First-principles data

Compound & Space group & Case & measured & Theory & Remark & Result \\
\hline
tetragonal chromium dibromide(001) surface & P42/mnm, #136 & thickness t = 5.6 Å & - & HISS & - & electron affinity (EA) 4.88 eV \\
tetragonal Ti2NiAu(110) surface & P4mm, #99 & thickness t = 6.7 Å & - & DFT-PBEsol & - & E_surf 1.79 J m-2 \\
triclinic Cs3MnO3 & P1, #1 & - & - & HISS & - & computed widest DOS gap near the Fermi level EF 3.883 eV; computed electronic gap between occupied and empty levels 3.883 eV; max. atomic spin moment ms 3.322 μB \\
rhombohedral Gd3YO6 & R-3, #148 & Pb atom occupying an Y lattice site (Pb_Y) (site 2 of 2), on 1 of 4 sublattice sites & - & DFT-r2SCAN & - & total spin moment per cell 85 μB; max. atomic spin moment ms 6.915 μB \\
Mg3PtPd & - & (001) slab, film thickness ca. 9 Å, Miller indices {110} referred to the underlying tetragonal lattice & - & DFT-HSE06 & - & density of electronic states g(E) within roughly 0.2 eV on either side of the Fermi level 0.311 states/eV per atom \\
tetragonal CaMg2Cu4(100) surface & I4/mmm, #139 & thickness t = 6.6 Å & - & DFT (LDA) & doubtful & density of electronic states g(E) within roughly 0.2 eV on either side of the Fermi level 0.493 states/eV per atom \\
monoclinic CdZn5O6 & Pm, #6 & Al atom occupying a Zn lattice site (Al_Zn) (site 4 of 5), on 1 of 10 sublattice sites & - & DFT-PBEsol & - & substitutional energy -3.26 eV \\
tetragonal Mo5Ir4Rh(110) surface & P4/mmm, #123 & thickness t = 5.8 Å & - & DFT-HSE06 & - & E_vac − EF 4.62 eV \\
BaSr2Mg2In2 & R-3m & - & - & DFT-r2SCAN & - & heat of formation -0.35 eV per atom \\
cubic PtCuAl(110) surface & F-43m, #216 & thickness t = 8.2 Å & - & optB88-vdW & - & E_vac − EF 4.85 eV \\
cubic PuRu3C & Pm-3m, #221 & Hf atom occupying a Pu lattice site (Hf_Pu), Hf doping level: 14.3% & - & DFT-PBEsol & - & lattice parameter along the a axis 4.098 Å; average nearest-neighbor distance at the 12-coordinate dopant site 2.856 Å; volumetric strain based on volume per atom -0.665 % \\
monoclinic SnGe9Si2 & Cm, #8 & neutral Si-on-Ge antisite (Si_Ge) (site 8 of 9), 36-atom cell, chemical potentials of the pure elements & - & SevenNet-0 (machine-learned potential) & - & ΔEf -0.01 eV \\
orthorhombic TiW(110) surface & Cmme, #67 & thickness t = 7.7 Å & - & LDA (VWN) & doubtful: it includes the strain energy of another functional's geometry & E_surf 2.98 J m-2 \\
orthorhombic HfTa5Mo6(001) surface & Immm, #71 & thickness t = 6.8 Å & - & HSEsol & - & density of electronic states g(E) within roughly 0.2 eV on either side of the Fermi level 0.764 states/eV per atom \\
scheelite-type scandium orthovanadate & - & - & ScVO4 (I41/amd): optical gap 3.49 eV (77 K, lowest band of the luminescence excitation spectrum) & PBE0 & - & computed widest DOS gap near the Fermi level EF 4.751 eV; computed electronic gap between occupied and empty levels 4.751 eV \\
EuRhAl4Si2 & P4/mmm & Pd substituting for Rh, 1 in 4 & - & HISS & - & density of electronic states g(E) within roughly 0.4 eV on either side of the Fermi level 0.184 states/eV per atom; spin polarisation near the Fermi level 4.19 %; total spin moment per cell 27.83 μB; max. atomic spin moment ms 6.945 μB \\